CSiO$_{4}$ (I4$_{1}$md), +2.4% uniaxial strain along [110] by HSE06@PBE → calculated smallest direct gap 7.000 eV
CoPd intermetallic (R-3m) by DFT-PBE → density of states within about 0.2 eV of the Fermi level 1.067 states/eV per atom, mean Fermi velocity 3.624 10⁵ m/s, spin polarisation near the Fermi level -73.92 %, largest spin moment on one atom 1.966 μB [expt.: Co0.5Pd0.5 (alloy, Fm-3m): ordered moment = 1.97 μB (for Co, magnetic diffuse neutron scattering)]
GeSi$_{3}$O$_{8}$ (P2/m), on the lattice of SnSi3O8 by DFT (r2SCAN) → mean electron mass 0.40 electron masses
gallium indium aluminum nitride (Ga$_{6}$InAlN$_{8}$) (P-42m), +1% biaxial strain in the (001) plane by HSE06@PBE → calculated band gap 2.73 eV
barium monosulfide (BaS) (Fm-3m), on the lattice of PbS by DFT-PBE → calculated band gap 1.77 eV [expt.: unstrained BaS (rock salt, Fm-3m): band gap = 3.78 eV (indirect)]
Hf$_{2}$ZrS$_{2}$Se$_{4}$ (Cm), at 2 GPa by PET-MAD-S 1.6+D3(BJ) (machine-learned potential) → volume 23.0 Å³ per atom
SnSiO4 (F-43m) by DFT-PBE (remark: without LO-TO splitting) → top optical phonon 1061 cm⁻¹
CdIn$_{4}$As$_{4}$S (R3m), +1.5% biaxial strain in the (10-10) plane by DFT (LDA) → volume 27.5 Å³ per atom
GaAl2N3 (P3m1) by DFT-PBEsol → mean electron mass 0.28 electron masses
aluminum gallium nitride (AlGaN$_{2}$) (P4/mmm) by WC → volume 8.9 Å³ per atom
GeSi2 (Imm2), +1.6% biaxial strain in the (001) plane, other dimensions held by DFT (LDA) → energy relative to the unstrained cell 6.600 meV/atom, mean in-plane stress, positive in tension 3.154 GPa
sodium indium sulfide (Na$_{5}$InS$_{4}$) (P2$_{1}$/m), -0.75% biaxial strain in the (010) plane by DFT-PBEsol → volume 22.7 Å³ per atom
platinum nickel germanide (PtNiGe$_{2}$) (Pmc2$_{1}$), +2.4% biaxial strain in the (001) plane by DFT-PBEsol → density of states within about 0.2 eV of the Fermi level 0.327 states/eV per atom, mean in-plane stress, positive in tension 3.359 GPa
Li$_{2}$InHg intermetallic (Fm-3m), at 2 GPa by DFT (r2SCAN) → volume 17.4 Å³ per atom
BiSbTe$_{3}$ (R3m) by PET-OMat-S+D3(BJ) (machine-learned potential) → volume 32.9 Å³ per atom
Ga$_{2}$PBr (P3m1) by MS2 (remark: doubtful: it includes the strain energy of another functional's geometry) → energy of formation -0.13 eV per atom
TiHfCN (I-4m2) by rev-vdW-DF2 → density of states within about 0.2 eV of the Fermi level 0.303 states/eV per atom
In2AlP3 (P3m1) by GW (G0W0 from LDA) → calculated smallest direct gap 1.846 eV
MgHfTiO5 (Amm2) by vdW-DF → calculated smallest direct gap 3.229 eV
Na3SbAs2Cl2 (Fmm2), at 6 GPa by DFT (r2SCAN) → calculated band gap 0.00 eV
TaMoSe4 (P-6m2) by rev-vdW-DF2 → volume 21.3 Å³ per atom
RbCoRe2O8 (P-3m1) by PBE+U → energy of formation -2.04 eV per atom
barium europium zirconium oxide (BaEuZr$_{2}$O$_{6}$) (P4/mmm) by DFT-PBEsol → net moment 0.70 μB per atom
fluorite-type CoSi2 (Fm-3m) by SevenNet-l3i5 (machine-learned potential) → shear modulus (Hill average) 32.98 GPa, Young's modulus (Hill average) 93.30 GPa, elastic constant C11 202.7 GPa, elastic constant C12 171.6 GPa, elastic constant C44 54.32 GPa [expt.: Young's modulus = 160 GPa, C11 = 225 GPa (single crystal, 298 K, ultrasonic), C12 = 138 GPa (single crystal, 298 K, ultrasonic), C44 = 84 GPa (single crystal, 298 K, ultrasonic)]